First-principles data

When Cu2NbO6Ta in C2/m, #12 is calculated with r²SCAN+U, the computed band gap is 1.96 eV.
We ran HSE on HgSe3Sn2 in C2/c, #15 and found that its computed least direct gap is 0.87 eV.
We ran r²SCAN+U on O2TeTi2 in P42/nmc, #137 and found that its net moment is 0.40 μB/atom.
We ran r²SCAN on the NiO2 (211) surface in Fd-3m, #227 (without spin polarization) (remark: may be polar) and found that its surface energy is 1.95 J/m2.
We ran derived from HSE06 and from r²SCAN's bands fitted to HSE06's (with spin-orbit coupling) on KBiTi2O6 in I4mm (temperature: 300, bands: hse06, carriers: holes, doping: 19) and found that its computed band gap with spin-orbit coupling is 3.72 eV. When K0.5Bi0.5TiO3 (alloy, P4mm) is measured, the optical gap is 3.01 eV (ceramic, direct, (αhν)^2 plot, UV-visible Tauc plot).
When scheelite-type GeO4Zr is calculated with r²SCAN, the energy of formation is -2.80 eV/atom.
We ran r²SCAN on Ga3RuSc4 in P4/mmm, #123 and found that its bulk modulus is 97 GPa.
When NdZn5 in P6/mmm, #191 is calculated with r²SCAN, the volume is 17.2 Å³/atom. As measured, it has a volume of 17.88 Å³/atom (diffraction).
We ran r²SCAN+rVV10 on CoTe5 in P-3m1, #164 and found that its density is 7.11 g/cm³, its energy above competing phases is 106 meV/atom, its cohesive energy is 2.91 eV/atom and its states at Fermi level is 0.33 per eV per atom.
When Mg2NPb in R-3m, #166 is calculated with r²SCAN, the root-mean-square Fermi velocity is 8.80 10⁵ m/s, the plasma frequency along a is 6.91 eV, the plasma frequency along b is 6.91 eV and the plasma frequency along c is 1.47 eV.
When InAlO3 in P63/mmc is calculated with r²SCAN+rVV10, the computed band gap is 3.04 eV.
When In4Se3 in Pnnm (temperature: 300) is calculated with Boltzmann equation in r²SCAN, the mean lattice thermal conductivity at 300 K by the Boltzmann equation in r2SCAN is 0.72 W/(m K), the lattice thermal conductivity in its worst direction at 300 K by the Boltzmann equation in r2SCAN is 0.41 W/(m K), the ratio of the best direction's lattice thermal conductivity to the worst's at 300 K by the Boltzmann equation in r2SCAN is 2.63, the mean width of the phonons, as a share of their frequency, at 300 K by the Boltzmann equation in r2SCAN is 3.97 % and the share of the lattice thermal conductivity that is tunnelling between modes at 300 K by the Boltzmann equation in r2SCAN is 16.91 %. When In4Se3 (Pnnm) is measured, the thermal conductivity is 1 W/(m K) (polycrystal, 298 K, spark plasma sintered, micron-sized grains).
When ReTaTi2 in Fm-3m, #225 is calculated with GGA-PBEsol, the net moment is 0.00 μB/atom.
When VW in Pm-3m, #221 is calculated with r²SCAN, the energy of formation is -0.08 eV/atom.
We ran r²SCAN on the (0001) surface of YGe2Si6O in R-3m and found that its surface energy is 1.10 J/m2.
When FHY in P4/nmm, #129 (spin-orbit: if heavy) is calculated with r²SCAN, the resistivity at 300 K of a square wire 8 nm wide in r2SCAN, with any correction for spin-orbit coupling is 32.4 μΩ cm.
When columbite MgNb2O6 is calculated with r²SCAN, the shear modulus is 76 GPa and the Young's modulus is 195 GPa.
We ran r²SCAN+U with independent particles and HSE06's gap, at long wavelengths on Ni3GeO6 in R3 (gap: HSE06, wavelength: 589, thickness: 500) and found that its long-wave refractive index by independent particles is 2.69 and its long-wave birefringence by independent particles is 0.092.
When CaNi2O4 in P21/m, #11 is calculated with r²SCAN, the density is 4.86 g/cm³, the energy above competing phases is -28 meV/atom and the cohesive energy is 5.00 eV/atom.
We ran r²SCAN on Ag2KSb2Sr in P-3m1, #164 and found that its shear modulus is 18 GPa and its Young's modulus is 46 GPa.
When O3V2 in Ibca, #73 is calculated with r²SCAN+U, the computed Kane energy of the transition across the least direct gap is 0.00 eV, the computed height of the onset of absorption above the band gap is 0.29 eV, the birefringence at 589 nm is 0.133 and the refractive index at 589 nm is 2.37.
We ran HSE on PbS3Sn in Pnma, #62 (carriers: electrons) and found that its electron mass in HSE06, in the lightest direction is 0.33 mₑ, its electron mass in HSE06, in the heaviest direction is 3.78 mₑ, its density-of-states mass of the electrons in HSE06 is 1.34 mₑ, its assured density-of-states mass of the electrons in HSE06 is 1.28 mₑ, its complexity factor of the electrons in HSE06 is 4 and its assured complexity factor of the electrons in HSE06 is 3.8.
We ran r²SCAN+rVV10 on AlGeSe in R-3m, #166 and found that its net moment is 0.00 μB/atom.
When Ni3Pt7 in C2/m, #12 is calculated with r²SCAN, the volume is 14.1 Å³/atom.
When Nb6V4O11 in P-3m1 is calculated with r²SCAN+U, the largest atomic moment is 2.17 μB, the magnetisation is 0.00 T, the size of the spin polarisation at Fermi level is 0.00 % and the lead of parallel spins over the best other order is -181 meV per magnetic atom.
We ran r²SCAN on CrO8RbTiV2 in Cm, #8 and found that its energy of formation is -2.71 eV/atom.
When the B2CrO6Sc (10-14) surface in R-3, #148 is calculated with r²SCAN+U, the surface energy is 1.09 J/m2.
We ran rev-vdW-DF2 on NZr2 in R-3m, #166 and found that its energy of formation is -1.30 eV/atom.
When Al3B in P-3m1 is calculated with r²SCAN, the net moment is 0.00 μB/atom.
We ran r²SCAN+rVV10 on Cu3Po4Zn in I-42m, #121 and found that its shear modulus is 5 GPa and its Young's modulus is 13 GPa.
When BeLi2SnTe4 in I-4, #82 is calculated with r²SCAN+rVV10, the net moment is 0.00 μB/atom.
When AsCuOSm in P4/nmm, #129 is calculated with r²SCAN+rVV10, the least plasma energy over polarisations is 1.10 eV, the ratio of the second-greatest to the greatest of the three principal plasma energies is 1, the share of sunlight that a flat surface absorbs is 59 %, the transmittance of daylight through a film 10 nm thick is 62 %, the plasmonic quality −ε1/ε2 at 1064 nm is 3.22 and the reflectance at 1064 nm is 69 %.